Computed values

Calculations on Mn2CoAl in F-43m (biaxial ε_∥ = +1.5%, (110) plane) with PBEsol (remark: doubtful) yield a volume of 11.5 Å³/atom.
Calculations on LuMoO4F in P-1 with PET-MAD-S 1.6 (machine-learned potential) yield a volume of 15.8 Å³/atom.
Calculations on TiMo2Sb in Ama2 with r²SCAN yield a volume of 16.5 Å³/atom.
With r²SCAN+D3(BJ)-ATM, we obtain for RbRhS2 in P-3m1 a volume of 21.1 Å³/atom.
With PET-MAD-S 1.6 (machine-learned potential), we obtain for CaZn5S4Te2 in P3m1 a volume of 23.9 Å³/atom.
Calculations on BaSrAuBi in F-43m with TM yield a volume of 32.9 Å³/atom.
With r²SCAN+D3(BJ), we obtain for CdI2-type HfSe2 (under 2 GPa pressure) a volume of 23.8 Å³/atom.
With PBEsol, we obtain for AlPS2Se2 in P1 a volume of 23.8 Å³/atom.
With AM05, we obtain for Sc2NiIn in P4/mmm a volume of 18.5 Å³/atom.
Calculations on CaSnTe2 in C2/m with r²SCAN yield a volume of 32.6 Å³/atom.
With MACE-MPA-0 (machine-learned potential), we obtain for LaCo3B2 in P6/mmm a volume of 11.4 Å³/atom.
With CHGNet 0.3.0 (machine-learned potential), we obtain for Ca3SnSe4 in P4/mmm (at 1 GPa) a volume of 26.3 Å³/atom.
With PBEsol, we obtain for SiO2 in Ima2 a volume of 18.1 Å³/atom. When SiO2 (P3121) is measured, the volume is 12.62 Å³/atom (diffraction).
With HSE06, we obtain for 211 MAX phase V2AlC (biaxial ε_∥ = -1.5%, (11-20) plane) a volume of 11.4 Å³/atom.
With r²SCAN+D3(BJ)-ATM, we obtain for GaAsO4 in C2221 a volume of 14.4 Å³/atom. When GaAsO4 (P3121) is measured, the volume is 13.63 Å³/atom (293 K, diffraction).
With CHGNet 0.3.0 (machine-learned potential), we obtain for GeS2 in P3121 (biaxial ε_∥ = -0.75%, (0001) plane) a volume of 23.1 Å³/atom. Measurements on unstrained GeS2 (I-42d) find a volume of 22.88 Å³/atom (diffraction).